First-principles data

At the AM05 level, fcc Cu shows an electronic density of states near the Fermi level (within about 0.2 eV) of 0.296 states/eV per atom, a mean Fermi speed of 10.96 10⁵ m/s, a Drude plasma energy ħω_p averaged over directions of 9.110 eV and a direction-averaged ρλ of 6.539 10⁻¹⁶ Ω m². Experiment gives Cu (Fm-3m) a plasma energy of 8.8 eV (Drude fit to optical data).

According to vdW-DF3-opt1, trigonal RhPt₂Sn₂ (P3̄m1, No. 164) has an electronic density of states near the Fermi level (within about 0.2 eV) of 0.568 states/eV per atom.

At the OFR2 level, orthorhombic Cr₂Fe (Cmcm, No. 63) shows an electronic density of states near the Fermi level (within about 0.2 eV) of 1.067 states/eV per atom, a degree of spin polarisation around EF of 37.46 % and a largest local spin magnetic moment μ_spin of 1.765 μ_B.

At the r2SCAN meta-GGA level, orthorhombic Sc₃Te (Cmcm, No. 63) shows an electronic density of states near the Fermi level (within about 0.2 eV) of 1.118 states/eV per atom, a GH of 37.88 GPa, an E_Hill of 96.06 GPa, a Hill-averaged Poisson ratio of 0.268, a polycrystalline longitudinal sound velocity of 5.110 km/s and a transverse wave speed cT in a polycrystalline solid of 2.877 km/s.

At the TASK level, cubic Y₆InBiO₂ (Fm3̄m, No. 225) (+1% uniaxial strain along [110]) shows an electronic density of states near the Fermi level (within about 0.2 eV) of 0.849 states/eV per atom.

At the DFT (PBEsol) level, BaNa2Mg (Fm-3m) shows an electronic density of states near the Fermi level (within about 0.2 eV) of 0.980 states/eV per atom, a mean Fermi speed of 3.492 10⁵ m/s, a GH of 4.02 GPa, an E_Hill of 10.94 GPa, an elastic tensor component C11 of 15.41 GPa and an elastic tensor component C12 of 12.04 GPa.

According to r2SCAN meta-GGA, tetragonal Mg₃Y₂Hf (P4/mmm, No. 123) has an electronic density of states near the Fermi level (within about 0.2 eV) of 0.890 states/eV per atom, a GH of 29.73 GPa, an E_Hill of 74.94 GPa, an elastic tensor component C11 of 70.94 GPa, an elastic tensor component C12 of 40.35 GPa and an elastic tensor component C13 of 45.70 GPa.

At the SCAN level, cubic YZrF₆ (Fm3̄m, No. 225) shows an electronic density of states near the Fermi level (within about 0.2 eV) of 0.995 states/eV per atom.

According to r2SCAN meta-GGA, monoclinic Ca₂N₂H (C2/c, No. 15) (on the lattice of Ba2N2H) has an electronic density of states near the Fermi level (within about 0.2 eV) of 0.605 states/eV per atom.

At the MS2 level, ZrTaAg (P4/nmm) shows an electronic density of states near the Fermi level (within about 0.2 eV) of 0.870 states/eV per atom.

According to DFT-LDA, ScAu5 (F-43m) has an electronic density of states near the Fermi level (within about 0.2 eV) of 0.559 states/eV per atom.

According to optB88-vdW, trigonal Ti₃VAl₂C₂ (P3m1, No. 156) (remark: doubtful: the average over energy may be far from the value at the Fermi level itself, and can even change the other way) has an electronic density of states near the Fermi level (within about 0.2 eV) of 0.444 states/eV per atom.

According to DFT (PBEsol), trigonal Ti₃TaGe₂ (P3̄m1, No. 164) has an electronic density of states near the Fermi level (within about 0.2 eV) of 0.626 states/eV per atom, a GH of 69.54 GPa, an E_Hill of 181.8 GPa, an elastic tensor component C11 of 258.8 GPa, an elastic tensor component C12 of 127.6 GPa and an elastic tensor component C13 of 91.37 GPa.

According to DFT-LDA, hexagonal TiS₂ (P6₃mc, No. 186) (+2.4% biaxial strain in the (0001) plane, other dimensions held) has an electronic density of states near the Fermi level (within about 0.2 eV) of 0.234 states/eV per atom, an elastic strain energy of 11.67 meV atom⁻¹ and a mean biaxial stress (tension positive) of 4.256 GPa.

According to DFT-LDA, tetragonal HfRu₂As₂ (I4/mmm, No. 139) (on the lattice of HfRu2P2) has an electronic density of states near the Fermi level (within about 0.2 eV) of 0.333 states/eV per atom.

According to HSE06 hybrid DFT, orthorhombic BaCuInSn₂ (Imm2, No. 44) has an electronic density of states near the Fermi level (within about 0.2 eV) of 0.236 states/eV per atom.